First-principles data

Compound	Space group	System	Method	VBM depth below vacuum [eV]	lab value
AgAlTeS	I212121	(011) surface, ending in S over Al, from the bulk band edges	r²SCAN+rVV10	5.81	-
Ba4P2O	Cmce	(001) surface, ending in half a plane of Ba over Ba, from the bulk band edges	r²SCAN+rVV10	2.02	-
Cu2ZnSnSe3S(1-10) slab	P1, #1	CuSnSeS-terminated, with ZnSe beneath, from the bulk band edges	r2SCAN	5.27	-
Rb2Pt3S4(001) slab	Fmmm, #69	Rb-terminated, with 2 S beneath, from the bulk band edges	HSE06	3.94	-
Te2SeO7(010) slab	Pmn21, #31	O-terminated, with Se, 2 O and O beneath, from the bulk band edges	r²SCAN+rVV10	8.37	-
Ba4Sn3O10(010) slab	Cmce, #64	O-terminated, with Ba and Sn beneath, from the bulk band edges	r2SCAN	4.61	-
Cu2ZrF8(001) slab	I222, #23	terminated by 2 F, with Cu and 2 F beneath, from the bulk band edges	HSE06	9.77	-
Cu2CdGeSeS3	Cm	(010) surface, ending in CuS over CdGeSeS, from the bulk band edges	r2SCAN	5.52	-
Ba2GeSe4(010) slab	P21/m, #11	Se-terminated, with Ba2GeSe2 beneath, from the bulk band edges	HSE06	5.86	-
Ba2W3O10(100) slab	C2/m, #12	terminated by half a plane of O, with O beneath, from the bulk band edges	HSE06	4.26	-
Sr3Lu2O6	I4/mmm	(101) surface, ending in O over Lu, from the bulk band edges	HSE06	4.96	-
Zr(SeO3)2	P21/c	(001) surface, ending in Se (out of SeO) over O, O (out of SeO), O, Zr, O, SeO, O, O, SeO and O, from the bulk band edges	HSE06	7.47	-
Bi2InCrO6	P21/c	(10-1) surface, ending in O over O, from the bulk band edges	HSE06	5.53	-
IrSb2(001) slab	P21/c, #14	Sb-terminated, with Sb and Ir beneath, from the bulk band edges	r2SCAN	4.75	-
ThNiSn	F-43m	(111) surface, ending in Sn over Ni, from the bulk band edges	HSE06	4.66	-
MgGa2SnN4(101) slab	I-42m, #121	terminated by half a plane of Mg, with N beneath, from the bulk band edges	HSE06	5.98	-
chalcopyrite MgSnAs2(110) slab	-	MgSnAs2-terminated, with MgSnAs2 beneath, from the bulk band edges	r²SCAN+rVV10	5.34	-
lammerite (Cu3(AsO4)2)	P21/c, #14	(010)-oriented surface, terminated by 2 O, with Cu beneath, from the bulk band edges	HSE06	8.19	-
Li3Ba2TaN4(100) slab	C2/c, #15	Li-terminated, with Ba beneath, from the bulk band edges	HSE06	3.07	-
SrZn2P2(10-11) slab	P-3m1, #164	Zn-terminated, with P beneath, from the bulk band edges	r2SCAN	3.70	SrZn2P2 (P-3m1): ionisation energy = 5 eV (powder, photoelectron yield spectroscopy)
LaS2(100) slab	Pnma, #62	terminated by half a plane of S, with half a plane of S, LaS, LaS and S beneath, from the bulk band edges	HSE06	5.73	-
Ga2S3(110) slab	Imm2, #44	S-terminated, with Ga beneath, from the bulk band edges	r2SCAN	6.31	-
ZrCuSiAs-type LaZnAsO(101) slab	-	La-terminated, with ZnO beneath, from the bulk band edges	HSE06	2.99	-
ordered Cd0.5Zn0.5Te(001) slab	P-4m2, #115	terminated by half a plane of Cd, with Te beneath, from the bulk band edges	r²SCAN+rVV10	5.11	-